Calculated properties

According to PBE, a sheet of InGaSe2 (remark: doubtful) has an ionization potential of 5.84 eV. At the HSE06@PBE level, defect chalcopyrite ZnGa2S4 in I-4 (-0.5% uniaxial strain along [100]) shows a calculated bandgap energy of 3.46 eV. According to rigid-ion Morse (force field), BaCaZr2O6 in Fm-3m has a min. optical phonon freq. at Γ (imag. as negative) of -150.9 cm^-1. According to PBE+U, trigonal LiHgVF6 in P-31c has a cell length a of 5.285 angstrom and a unit cell dimension c of 9.948 angstrom. At the MACE-MPA-0 (machine-learned potential) level, monoclinic MgCdZn2Si2O8 in C2 shows an average volume per atom of 12.5 A^3/atom. According to LDA, LuBiAl2O6 in P4/mmm has a CBM effective mass of 0.33 m0. At the PBE level, layered LiCoO2 in R-3m (ε_[0001] = +1%, uniaxial) shows a mean lateral strain ε_lat of -0.142 %. According to HSE06@PBE, orthorhombic Si2GeO6 in C222 (+2% biaxial strain in (001), no Poisson relaxation) has a calculated minimum direct band gap of 6.496 eV. According to PBE+D3(BJ), a sheet of MgCdCl4 (remark: doubtful) has a min. optical phonon freq. at Γ (imag. as negative) of 101.5 cm^-1. At the HSE06 level, monoclinic Y4Sc2InGaN8 in Pm shows a calculated minimum direct band gap of 1.816 eV. Measurements on unstrained Sr2MgWO6 (I4/m) find an optical gap of 3.6 eV (at room temperature, from the onset of optical absorption). According to PBE0@PBE, Sr2MgWO6 in I4/m (-3.6% biaxial strain in the (001) plane, other dimensions held) has a calculated bandgap energy of 5.63 eV. When AlN (P63mc) is measured, the C33 is 395 GPa (hexagonal, single crystal, 298 K), the C44 is 125 GPa (wurtzite, 298 K), the Poisson's ratio is 0.234 (ceramic, sample density 3.254 g/cm3), the Vickers hardness is 1180 kgf/mm² (ceramic, 298 K, conventionally sintered bulk, micro Vickers indentation), the longitudinal speed of sound is 10.72 km/s (typical polycrystalline ceramic, density 3.23 g/cm3) and the transverse speed of sound is 6333 m/s, or 6.333 km/s (wurtzite). According to PBE, wurtzite AlN in P63mc has a C33 of 355.1 GPa, a C44 of 112.6 GPa, a ν_VRH of 0.240, an empirically estimated Vickers hardness of 18.39 GPa, an isotropic aggregate V_P of 10.54 km/s and a speed of sound (shear waves, polycrystal) of 6.166 km/s. At the LDA level, B2NP in P-6m2 (remark: without LO-TO splitting) shows a highest optical phonon frequency at Γ of 1373 cm^-1. According to PET-MAD-S 1.6 (machine-learned potential), orthorhombic SnGeSi6 in Amm2 has an average volume per atom of 22.1 A^3/atom. According to PBE, rhombohedral Zr2Si3C3Sn2 in R3m (in the unit cell of Ge2Si3C3Sn2) has a calculated bandgap energy of 0.00 eV. According to PBE, rhombohedral PbHfO3 in R3m (in the unit cell of PbTiO3) has a ⟨d_NN⟩ of 2.081 angstrom and an average nearest-neighbor distance at the 3-coordinate Hf site of 1.975 angstrom. At the rSCAN level, hexagonal NbAl5 in P6322 shows an average volume per atom of 16.0 A^3/atom. Measurements on unstrained AgGaSe2 (I-42d) find a highest zone-centre phonon of 252.1 cm⁻¹ (polarised infrared spectroscopy). At the CHGNet 0.3.0 (machine-learned potential) level, chalcopyrite AgGaSe2 (-3.6% biaxial strain in (001), no Poisson relaxation) (remark: without LO-TO splitting) shows a highest optical phonon frequency at Γ of 190 cm^-1. At the PBE level, monoclinic In2GaAlP2As2 in Pm (+3.6% biaxial strain in (010), no Poisson relaxation) shows a ⟨d_NN⟩ of 2.525 angstrom, a shortest As–X distance (X in the first shell) of 2.529 angstrom and a longest As–neighbour distance in the first coordination sphere of 2.750 angstrom. At the r2SCAN level, orthorhombic CoVSe4 in Cmmm (pressure: 10 GPa) shows a calculated bandgap energy of 0.00 eV. Experiment gives unstrained SiC (24-layer polytype, R3m) a band gap of 2.73 eV (optical). At the PBE+D3(BJ) level, 24R-SiC (+4.5% [1-100]/[0001] shear strain) shows a calculated bandgap energy of 1.45 eV. At the PBEsol level, orthorhombic V4Co4N in Imm2 (ε_[010] = -1%, uniaxial) shows a mean density of states in a window of roughly ±0.2 eV centred on E_F of 1.184 states/eV per atom, a spin polarisation near the Fermi level of -9.69 %, a largest local spin magnetic moment μ_spin of 0.368 Bohr magnetons, a strain energy of 0.359 meV per atom and a uniaxial normal stress (compression negative) of -0.886 GPa. According to PBE, cubic Ba2BiTaO6 in Fm-3m (-1.5% uniaxial strain along [001]) has a directionally averaged hole effective mass (harmonic mean) of 0.364 m0, a strain energy of 2.858 meV per atom and a uniaxial normal stress (compression negative) of -3.639 GPa. According to rigid-ion Morse (force field), MgNiTi2O6 in R3 has an average volume per atom of 10.5 A^3/atom.